Relaxed structures from a DFT study of Ir on Sr's site in SrTiO3 (Pm-3m)

They can include metastable forms and reference structures, such as a clean host or a free molecule. Learned potentials proposed many of the starting structures, and made any amorphous part.

A periodic cell (IrO36Sr11Ti12, charge +2, atomic moments summing to 0.9 μB), relaxed in r2SCAN with forces of up to 0.15 eV/Å left:
60
Lattice="3.9067 7.8133 3.9067 3.9067 3.9067 -7.8133 -3.9067 7.8133 -3.9067" pbc="T T T"
O 0.03 9.691 -9.599
O 2.03 11.717 -9.617
Ir 3.207 4.638 -7.797
O 1.829 6.006 -7.799
Sr -0.027 7.841 -7.802
O 2.083 9.657 -7.795
Sr 0.042 11.691 -7.835
O 1.779 13.781 -7.825
O 3.945 5.731 -6.268
O 0.041 9.76 -5.983
O 1.964 11.724 -5.956
O 3.936 13.649 -6.015
Ti 1.982 9.81 -5.895
Ti 1.899 13.676 -5.862
Ti 5.873 9.709 -5.792
Ti -1.874 9.775 -5.819
O 3.942 9.846 -5.753
O 0.058 5.82 -5.71
Ti 1.887 5.951 -5.713
O 2.04 7.8 -5.706
O 0.015 13.664 -5.718
O 1.974 15.615 -5.697
O 6.019 11.713 -5.412
O 1.836 2.116 -3.875
Sr -0.014 3.941 -3.888
O 2.149 5.679 -3.916
O -1.992 5.927 -3.886
Sr -0.011 7.83 -3.872
O 5.918 9.487 -3.876
O -1.626 9.723 -3.883
O 1.88 9.871 -3.886
Sr 0.032 11.735 -3.894
Sr 3.841 11.729 -3.883
O 2.084 13.566 -3.887
Sr 3.921 7.848 -3.845
O 6.029 11.72 -2.342
O 1.992 7.806 -2.079
O 0.02 13.604 -2.052
O 2.048 15.618 -2.075
Ti -1.993 5.94 -1.999
O 0.044 5.87 -2.037
Ti 5.888 9.713 -1.975
Ti -1.87 9.752 -1.993
Ti 1.992 9.792 -1.99
O 3.954 9.824 -2.027
Ti 1.945 5.881 -1.87
Ti 1.891 13.728 -1.915
O 1.936 3.902 -1.798
O 0.044 9.774 -1.751
O 1.989 11.699 -1.807
O 0.041 1.812 -1.516
Sr 0.025 3.991 -0.002
Sr -0.017 7.805 -0.025
Sr 3.971 7.787 0.046
Sr 0.007 11.76 -0.025
O 1.884 6.051 0.058
O 2.176 9.566 0.059
O 1.914 3.894 1.849
Ti 1.869 9.855 1.839
O 2.029 11.689 1.836

A periodic cell (IrO36Sr11Ti12, atomic moments summing to 0.9 μB), relaxed in r2SCAN with forces of up to 0.11 eV/Å left:
60
Lattice="3.9067 7.8133 3.9067 3.9067 3.9067 -7.8133 -3.9067 7.8133 -3.9067" pbc="T T T"
O 2.045 11.693 -9.653
Ti 2.01 13.714 -9.687
Ir 3.821 5.39 -7.895
Sr 0.043 7.823 -7.827
Sr 3.921 8.216 -7.796
O 1.899 9.741 -7.795
O -1.857 9.767 -7.815
Sr 0.033 11.72 -7.829
O 1.949 13.726 -7.823
O 1.984 7.756 -5.883
Ti -1.894 9.758 -5.945
O 3.888 9.781 -5.856
O 1.952 11.714 -5.893
O 5.747 11.69 -5.928
O -0.016 13.63 -5.893
O 3.891 13.709 -5.864
O 3.919 17.47 -5.852
O 3.892 5.643 -5.838
Ti 1.903 5.853 -5.776
O -0.002 9.773 -5.779
Ti 1.975 9.808 -5.847
Ti 1.979 13.71 -5.808
O 1.905 15.604 -5.815
Sr -0.008 3.921 -3.89
O 1.945 5.832 -3.897
Sr -0.019 7.824 -3.881
Sr 3.913 7.84 -3.893
O -2.044 9.561 -3.915
O 5.796 9.666 -3.908
O 1.985 9.753 -3.908
Sr 0.014 11.747 -3.9
Sr 3.906 11.711 -3.885
O 5.759 13.52 -3.899
O 1.933 13.606 -3.91
O 2.078 15.577 -2.067
O 0.009 5.871 -1.95
Ti -1.976 5.954 -1.987
O 1.938 7.804 -1.971
O -0.026 9.794 -2.033
Ti 2.003 9.799 -1.953
Ti 5.918 9.82 -1.994
O 1.965 11.698 -1.964
O -0.004 13.6 -1.974
O -1.854 3.84 -1.897
O 1.88 3.849 -1.898
Ti 1.97 5.889 -1.925
O 3.898 9.723 -1.907
O 5.758 11.664 -1.875
O 3.908 13.638 -1.936
Ti 1.933 13.729 -1.907
O 1.988 5.886 -0.009
Sr 3.932 7.778 -0.028
Sr 0.014 7.864 0.01
O 1.864 9.776 -0.017
Sr 0.033 11.781 0.016
O 2.012 13.602 0.009
O 3.919 9.535 1.755
O 1.873 3.868 1.864
Ti 1.967 9.777 1.917
Ti 2.015 5.948 2.012
